First-principles data

With PBEsol+U, we obtain for a 2D sheet of CuF2 (copper fluoride) (+2.4% biaxial strain in its plane) a magnetization M of 0.3 μB/atom. With PBE, we obtain for the Hf-Os compound HfOs2 (#194) a density of electronic states g(E) within roughly 0.4 eV on either side of the Fermi level of 0.895 states/eV per atom. With PBEsol, we obtain for the Li-Hf compound LiHf5 (#189) a mean atomic volume of 21 Å^3/atom. Calculations on a 2D sheet of SnS2 (tin sulfide) with LDA (remark: without LO-TO splitting) yield a maximum zone-center phonon frequency (no LO-TO splitting) of 362 cm^-1. With LDA, we obtain for CaZrAs2 (calcium zirconium arsenide) (#166) a mean atomic volume of 22 Å^3/atom. With PBE, we obtain for NaSrIn3P4 (sodium strontium indium phosphide) (#215) (+1% biaxial strain in the (001) plane) a computed E_gap of 0.2 eV. Calculations on marcasite-type OsAs2 with MACE-MPA-0+D3(BJ) (machine-learned potential) yield a mean atomic volume of 17 Å^3/atom. As measured, it has a volume of 16.66 Å³/atom (298 K, diffraction). With PBE, we obtain for Ba2MnSnO6 (P-3m1) (+1% uniaxial strain along [0001], other dimensions held) a magnetization M of 0.3 μB/atom. Calculations on CoTi (Pm-3m) with PBE yield a density of electronic states g(E) within roughly 0.2 eV on either side of the Fermi level of 0.876 states/eV per atom, a ⟨vF⟩ of 3.434 10⁵ m/s and a maximum local spin moment of 0.937 Bohr magnetons. Calculations on wurtzite GaP (P63mc) (+3% biaxial strain in the (11-20) plane) with PET-MAD-S 1.6 (machine-learned potential) (remark: without LO-TO splitting) yield a maximum zone-center phonon frequency (no LO-TO splitting) of 342 cm^-1. In experiments on unstrained GaP (F-43m), the highest zone-centre phonon is 366 cm⁻¹ (300 K, infrared reflectivity). Calculations on Cd2SSe (#160) (+1.5% biaxial strain in the (0001) plane, other dimensions held) with WC yield a harmonic mean of the directional hole effective masses of 0.178 m₀. With LDA, we obtain for zinc-blende InAs (+0.75% uniaxial strain along [111]) a strain energy Es of 0.330 meV per atom and a uniaxial stress σ (positive in tension) of 0.669 GPa. With PBE, we obtain for Al6O (aluminum oxide) (#166) (remark: doubtful: it includes the strain energy of another functional's geometry) a formation enthalpy of -0.4 eV per atom. Calculations on Sn6C5Ge (#25) with r2SCAN yield a density of electronic states g(E) within roughly 0.4 eV on either side of the Fermi level of 0.056 states/eV per atom. Calculations on Sr3Hf2TiO9 (strontium hafnium titanium oxide) (#164) with revPBE yield a computed E_gap of 2.6 eV. With PBEsol, we obtain for ZrSi3Ge4 (#25) a density of electronic states g(E) within roughly 0.2 eV on either side of the Fermi level of 0.190 states/eV per atom. With PBE, we obtain for HfSn2SiO8 (#6) (remark: doubtful: it includes the strain energy of another functional's geometry) a formation enthalpy of -2.3 eV per atom. With WC, we obtain for In3P2Sb (#119) a stiffness matrix element C44 of 32.54 GPa, a νH of 0.304, an empirical-model Hv of 3.915 GPa, an isotropic aggregate VP of 4.246 km/s, a polycrystalline shear wave velocity of 2.254 km/s and a Debye temperature (elastic) of 245.1 K. Calculations on Hf3ZrN4 (Cmmm) with PBEsol yield a lowest zone-centre optic mode frequency (negative when imaginary) of 119.0 cm^-1. Calculations on WMoO6 (tungsten molybdenum oxide) (#6) (+2% biaxial strain in the (001) plane) with rev-vdW-DF2 yield a computed minimum direct energy gap of 2.531 eV. With PBEsol, we obtain for Mn3InC (manganese indium carbide) (#221) a B0 of 212 GPa. With PBE, we obtain for InGaZnO4 (indium gallium zinc oxide) (#160) (+2.4% biaxial strain in the (0001) plane, other dimensions held) a ⟨dNN⟩ of 2.041 angstrom, a minimum distance from In to its nearest neighbors of 2.253 angstrom and a first-shell In bond distance (max.) of 2.259 angstrom. With PBE+U, we obtain for TlSnCrF7 (thallium tin chromium fluoride) (#63) a formation enthalpy of -2.7 eV per atom. With PBE, we obtain for Zn5C2Te (P-62m) (-3% biaxial strain in the (0001) plane) a (0001) out-of-plane strain of 0.830 %.